Simulation summary

Formula; Symmetry; System; Functional; Remark; Result; experimental value
BaCu; P6_3/mmc; compare: mixture; RPBE; -; "RPBE equilibrium volume 38.28 Å³ per atom; ΔEf (RPBE) -0.097 eV atom⁻¹"; -
CaLaRh2P2; Imm2; compare: mixture; RPBE; -; "RPBE equilibrium volume 20.54 Å³ per atom; ΔEf (RPBE) -1.102 eV atom⁻¹"; -
NaZnP; P4/nmm; compare: structure; RPBE; -; "RPBE equilibrium volume 19.85 Å³ per atom; ΔEf (RPBE) -0.413 eV atom⁻¹"; -
BiSn2Te2; R3m; compare: mixture; RPBE; -; "RPBE equilibrium volume 33.62 Å³ per atom; ΔEf (RPBE) -0.048 eV atom⁻¹"; -
Th5SbTe4; I4/m; compare: mixture; RPBE; -; "RPBE equilibrium volume 32.27 Å³ per atom; ΔEf (RPBE) -0.963 eV atom⁻¹"; -
TbMgNiH4; P2_13; compare: mixture; RPBE; 4f levels left out; "RPBE equilibrium volume 10.95 Å³ per atom; ΔEf (RPBE) -0.268 eV atom⁻¹"; -
Li2HPO4; Pmn21; compare: mixture; RPBE; -; "RPBE equilibrium volume 11.41 Å³ per atom; ΔEf (RPBE) -1.970 eV atom⁻¹"; -
Heusler LuCu2In; Fm-3m; compare: mixture; RPBE; -; "RPBE equilibrium volume 18.36 Å³ per atom; ΔEf (RPBE) -0.280 eV atom⁻¹"; volume = 17.24 Å³/atom (diffraction)
SrIn3; P6_3/mmc; compare: mixture; RPBE; -; "RPBE equilibrium volume 31.01 Å³ per atom; ΔEf (RPBE) -0.309 eV atom⁻¹"; -
Tm2Zn17; R-3m; compare: elements; RPBE; 4f levels left out; "RPBE equilibrium volume 16.54 Å³ per atom; ΔEf (RPBE) -0.203 eV atom⁻¹"; volume = 15.91 Å³/atom (diffraction)
SrGeS2; P2_1/m; compare: mixture; RPBE; -; "RPBE equilibrium volume 30.95 Å³ per atom; ΔEf (RPBE) -1.191 eV atom⁻¹"; -
LiPd2Ag2; R-3m; compare: mixture; RPBE; -; "RPBE equilibrium volume 16.44 Å³ per atom; ΔEf (RPBE) -0.186 eV atom⁻¹"; -
K2Nb2Si3O12; P2_13; compare: mixture; RPBE; -; "RPBE equilibrium volume 14.60 Å³ per atom; ΔEf (RPBE) -2.519 eV atom⁻¹"; -
LiSn3; F-43m; compare: mixture; RPBE; -; "RPBE equilibrium volume 31.09 Å³ per atom; ΔEf (RPBE) -0.095 eV atom⁻¹"; -
MgAuIn; F-43m; compare: mixture; RPBE; -; "RPBE equilibrium volume 23.93 Å³ per atom; ΔEf (RPBE) -0.395 eV atom⁻¹"; -
Sr(N3)2; Fddd; compare: mixture; RPBE; -; "RPBE equilibrium volume 16.71 Å³ per atom; ΔEf (RPBE) -0.031 eV atom⁻¹"; formation enthalpy = 1.7 kcal/mol
cotunnite-type calcium fluoride; -; compare: structure; RPBE; -; "RPBE equilibrium volume 13.89 Å³ per atom; ΔEf (RPBE) -3.728 eV atom⁻¹"; "CaF2 (Fm-3m): volume = 13.59 Å³/atom (diffraction); CaF2 (fluorite, Fm-3m): formation enthalpy = -1219.6 kJ/mol, or -4.2134 eV/atom (298.15 K)"
Mo5NiGe2; I4/mcm; compare: mixture; RPBE; -; "RPBE equilibrium volume 15.00 Å³ per atom; ΔEf (RPBE) -0.076 eV atom⁻¹"; -
HfGeSi; Cmcm; compare: mixture; RPBE; -; "RPBE equilibrium volume 17.64 Å³ per atom; ΔEf (RPBE) -0.473 eV atom⁻¹"; -
Tc2AlSi2; I4/mmm; compare: mixture; RPBE; -; "RPBE equilibrium volume 13.64 Å³ per atom; ΔEf (RPBE) -0.561 eV atom⁻¹; largest magnetic moment on any atom in GGA-RPBE 0.00 Bohr magnetons"; -
Y6B7F6; Amm2; compare: mixture; RPBE; -; "RPBE equilibrium volume 14.03 Å³ per atom; ΔEf (RPBE) -1.921 eV atom⁻¹"; -
Li2PbSn2; Cmmm; compare: mixture; RPBE; -; "RPBE equilibrium volume 24.19 Å³ per atom; ΔEf (RPBE) -0.184 eV atom⁻¹"; -
Cr5B3; I4/mcm; compare: mixture; RPBE; -; "RPBE equilibrium volume 9.34 Å³ per atom; ΔEf (RPBE) -0.401 eV atom⁻¹"; volume = 9.18 Å³/atom (diffraction), formation enthalpy = -248.9 kJ/mol (tetragonal, 298 K)
KBSe2; Fddd; compare: mixture; RPBE; -; "RPBE equilibrium volume 29.08 Å³ per atom; ΔEf (RPBE) -0.584 eV atom⁻¹"; -